r2SCAN+D3(BJ) gives dinitrogen oxide (N2O) [Pnma] (at 8 GPa) (remark: doubtful) a hole mass (harmonic mean over directions) of 2.591 m_e. r2SCAN+D3(BJ) gives Te3As4 [R-3m] (-3% uniaxial strain along [0001]) a mean transverse strain of 0.606 %. v2-sregTM predicts that Ta6HfRu [Fmmm] has a density of states within about 0.4 eV of the Fermi level of 1.014 states/eV per atom. EAM (force field) gives Ni7AuAl4 [Pm] a bulk modulus of 69 GPa. PET-OMat-S (machine-learned potential) predicts that Ni2CuSn [P4/mmm] (remark: without LO-TO splitting) has a top optical phonon of 234 cm-1. r2SCAN+rVV10 gives BiAs2GaSe2Te4 [Pm] a density of 6.452 g/cm³, a mean distance to the nearest neighbour of 2.727 Å, a lattice constant a of 7.233 Å, a lattice constant b of 4.008 Å, a lattice constant c of 19.70 Å and a β of the conventional cell of 98.71 °. PBEsol gives MnFeCo3PtNi2 [P2/m] a lattice constant a of 5.065 Å, a lattice constant b of 3.528 Å, a lattice constant c of 5.085 Å, a density of 10.97 g/cm³, a mean distance to the nearest neighbour of 2.469 Å and a β of the conventional cell of 90.19 °. BEEF-vdW predicts that KHgN3O6 [R3] has a mean electron mass of 0.42 m_e. LDA predicts that In2GaAl5N8 [Cm] has an energy of formation of -1.20 eV/atom. PBEsol gives LaFe4Al8 [I4/mmm] (-0.75% biaxial strain in the (001) plane) a density of states within about 0.4 eV of the Fermi level of 0.630 states/eV per atom, a spin polarisation near the Fermi level of -31.28 %, a largest spin moment on one atom of 1.457 μB, a magnetocrystalline anisotropy (positive for an easy axis) of -0.090 meV/atom, a magnetocrystalline anisotropy per volume (positive for an easy axis) of -0.988 MJ/m³ and an orbital moment of the most magnetic element of 0.049 μB. LDA gives TaCo [Pm-3m] (remark: not the ground state) a net moment of 0.00 μB/atom. r2SCAN gives La12PdAuIn4 [P-62m] (-0.75% biaxial strain in the (0001) plane) a density of states within about 0.4 eV of the Fermi level of 1.172 states/eV per atom, an energy relative to the unstrained cell of 0.537 meV/atom and a mean in-plane stress, positive in tension of -0.417 GPa. LDA gives GeV2C2Sn [I-4m2] a density of states within about 0.2 eV of the Fermi level of 0.743 states/eV per atom, a spin polarisation near the Fermi level of 67.18 % and a largest spin moment on one atom of 1.754 μB. Measurements on unstrained Ta2PdS6 (C2/m) find a volume of 19.25 Å³/atom (diffraction). rVV10 predicts that Ta2PdS6 [C2/m] (+2% biaxial strain in the (100) plane) has a volume of 20.6 Å³/atom. GW (G₀W₀@HSE06) predicts that SrInGaO4 [Imma] (on the lattice of BaInGaO4) has a calculated smallest direct gap of 3.533 eV. SCAN0 gives Cd4SSe2Te [I-42m] a calculated band gap of 2.38 eV. PBEsol predicts that strontium tin oxide (SrSnO3) [Imma] (-2% biaxial strain in the (100) plane) has a median energy of the optical transitions of 8.648 eV, an energy relative to the unstrained cell of 11.50 meV/atom and a mean in-plane stress, positive in tension of -6.883 GPa. r2SCAN gives tetragonal calcium titanium trioxide (+1.5% uniaxial strain along [110], other dimensions held) (remark: doubtful) a mean electron mass of 0.83 m_e. BEEF-vdW gives Sr2PdGa3 [P-6m2] an energy of formation of -0.58 eV/atom. Measurements on SrRuO3 (Pnma) find a transverse speed of sound of 3.08 km/s (at 97% of the theoretical density, at room temperature, by ultrasonic pulse-echo, on a sintered polycrystal). Measurements on SrRuO3 (orthorhombic distorted perovskite, Pnma) find a Debye temperature of 368 K (ceramic, calorimetric, thermal relaxation calorimetry). PBEsol gives monostrontium ruthenate (SrRuO3) [P21/m] a transverse speed of sound in a polycrystal of 3.348 km/s and an elastic Debye temperature of 481.3 K. PBEsol gives Ge3Si7 [Cm] (on the lattice of Sn3Si7) a hole mass (harmonic mean over directions) of 0.113 m_e. HSE06 gives ScGa2Al2 [I4/mmm] a density of states within about 0.2 eV of the Fermi level of 0.331 states/eV per atom. r2SCAN predicts that cubic titanium trialuminide (-1% uniaxial strain along [110]) has a density of states within about 0.2 eV of the Fermi level of 0.547 states/eV per atom, a mean Fermi velocity of 5.416 10⁵ m/s, an energy relative to the unstrained cell of 1.011 meV/atom and a uniaxial stress, positive in tension of -2.165 GPa. Measurements on MgGeO3 (Pbca) find an optical gap of 5.68 eV (polycrystal, 295 K, diffuse reflectance). LDA predicts that ilmenite-type magnesium metagermanate has a calculated smallest direct gap of 4.220 eV.